How well do first-principles methods describe Ca2CuO3 (Immm)?

Volume
- expt.: 12.56 Å³/atom (diffraction)
- calculated, optB88-vdW: 12.71 Å³/atom
- calculated, PET-MAD-S 1.6 (machine-learned potential): 12.39 Å³/atom
- calculated, PBE0: 12.48 Å³/atom
- calculated, vdW-DF2: 13.35 Å³/atom
- calculated, LDA: 11.82 Å³/atom
- calculated, BEEF-vdW: 13.01 Å³/atom
- calculated, HSE06: 12.47 Å³/atom
- calculated, PET-OMat-S (machine-learned potential): 12.79 Å³/atom
- calculated, r2SCAN: 12.4 Å³/atom
- calculated, PBEsol: 12.21 Å³/atom
- calculated, WC: 12.29 Å³/atom
- calculated, revPBE+D3: 12.34 Å³/atom
- calculated, revPBE: 13.15 Å³/atom
- calculated, PBE: 12.78 Å³/atom

Band gap
- expt.: 1.7 eV (electron spectroscopy)
- calculated, LDA+U: 0.00 eV
- calculated, TPSS: 0.00 eV
- calculated, r2SCAN+D3(BJ): 0.00 eV
- calculated, mBEEF: 0.00 eV
- calculated, r2SCAN0: 4.44 eV
- calculated, PBE0: 4.08 eV
- calculated, r2SCAN: 1.14 eV
- calculated, LDA: 0.00 eV
- calculated, MS-B86bl: 0.00 eV
- calculated, PBE: 0.25 eV
- calculated, MS2: 0.00 eV
- calculated, PBEsol: 0.00 eV
- calculated, B3LYP: 3.32 eV
- calculated, HSE06: 3.30 eV

Debye temperature
- expt.: 513 K (polycrystal, calorimetric, heat capacity fit)
- expt.: 521 K (single crystal, calorimetric, heat capacity)
- calculated, revPBE: 507 K
- calculated, r2SCAN+D3: 583 K
- calculated, revPBE+D3: 555 K
- calculated, rev-vdW-DF2: 554 K
- calculated, BLYP: 507 K
- calculated, PBE0: 576 K
- calculated, HSE06: 574 K
- calculated, PET-OMAD-S (machine-learned potential): 564.4 K
- calculated, PBE: 529 K
- calculated, PBEsol: 559 K
- calculated, LDA: 586 K
- calculated, r2SCAN: 571 K
- calculated, r2SCANh: 590 K
- calculated, r2SCAN+U: 570 K

Highest zone-center phonon (calculated without LO-TO splitting)
- expt.: 670 cm⁻¹ (powder, FTIR transmission)
- calculated, HSEsol: 673.4 cm⁻¹
- calculated, r2SCAN: 659.2 cm⁻¹
- calculated, optB88-vdW: 625.1 cm⁻¹
- calculated, vdW-DF-cx: 666.7 cm⁻¹
- calculated, PET-MAD-S 1.6 (machine-learned potential): 654.9 cm⁻¹
- calculated, PET-OMAD-S (machine-learned potential): 650.2 cm⁻¹
- calculated, HSE06: 648.9 cm⁻¹
- calculated, PBEsol+U: 670 cm⁻¹
- calculated, r2SCAN+U: 675 cm⁻¹
- calculated, PBEsol: 654.7 cm⁻¹
- calculated, PET-OMat-S (machine-learned potential): 627.5 cm⁻¹
- calculated, CHGNet 0.3.0 (machine-learned potential): 599.9 cm⁻¹

Density
- expt.: 4.21 g/cm³ (single crystal, X-ray density)
- expt.: 4.28 g/cm³ (single crystal, directly measured density)
- calculated, r2SCAN+U: 4.27 g/cm³
- calculated, r2SCAN+U+rVV10: 4.32 g/cm³
- calculated, r2SCAN+rVV10: 4.32 g/cm³
- calculated, HSE06+D3: 4.42 g/cm³
- calculated, PBEsol: 4.323 g/cm³
- calculated, r2SCAN: 4.28 g/cm³
- calculated, rev-vdW-DF2: 4.26 g/cm³
- calculated, HSE06: 4.25 g/cm³
- calculated, PBE: 4.15 g/cm³